{"compound": "tetragonal GaCd2AgS4", "space_group": "I-42m", "method": "DFT-PBEsol", "remark": "without LO-TO splitting", "highest-frequency Γ mode without LO–TO splitting [1/cm]": 334}
{"compound": "Sc2PN", "space_group": "P4/mmm", "system": "at 1.5 GPa", "method": "DFT-r2SCAN", "remark": "without LO-TO splitting", "highest-frequency Γ mode without LO–TO splitting [1/cm]": 454}
{"compound": "orthorhombic ZnAg4", "space_group": "Immm", "method": "DFT-HSE06", "frequency of the lowest Γ-point optical mode (negative values denote imaginary frequencies) [1/cm]": 45.17}
{"compound": "trigonal CdCaSrI6", "space_group": "P312", "method": "PET-OMat-S+D3(BJ) (machine-learned potential)", "compression modulus [GPa]": 14}
{"compound": "monoclinic In2HgCu2Se5", "space_group": "Cm", "method": "DFT-PBEsol", "remark": "without LO-TO splitting", "highest-frequency Γ mode without LO–TO splitting [1/cm]": 220}
{"compound": "monoclinic ordered Ge0.5Si1.5C3", "space_group": "Cm", "system": "under 10 GPa pressure", "method": "DFT-r2SCAN", "V/N [Å3/atom]": 9.4}
{"compound": "BaRu2P2", "space_group": "Fmmm", "method": "MS-B86bl", "V/N [Å3/atom]": 20.0}
{"compound": "monoclinic plumbic oxide (PbO2)", "space_group": "C2/m", "system": "under 6 GPa pressure", "method": "r2SCAN+SOC", "V/N [Å3/atom]": 12.6, "measured": "PbO2 (P42/mnm) at ambient pressure: volume 13.88 Å³/atom (diffraction)"}
{"compound": "CdZn7S4Se4", "space_group": "P3m1", "method": "Stillinger-Weber (force field)", "remark": "without LO-TO splitting", "highest-frequency Γ mode without LO–TO splitting [1/cm]": 454}
{"compound": "trigonal In6PAs4Sb", "space_group": "P3m1", "method": "GFN1-xTB (tight binding)", "remark": "without LO-TO splitting", "highest-frequency Γ mode without LO–TO splitting [1/cm]": 325}
{"compound": "trigonal ordered HgSe0.75Te0.25", "space_group": "P3m1", "system": "cell parameters taken from Cd4Se3Te", "method": "DFT-r2SCAN", "mean NN distance [Å]": 2.680, "Hg-site bond length averaged over the 4 nearest neighbours [Å]": 2.704}
{"compound": "Rb2NaInF6", "space_group": "I4/m", "system": "+3.6% biaxial strain in the (110) plane, other dimensions held", "method": "DFT-PBEsol", "remark": "doubtful: the cell may not be fully relaxed", "static εr": 12.9}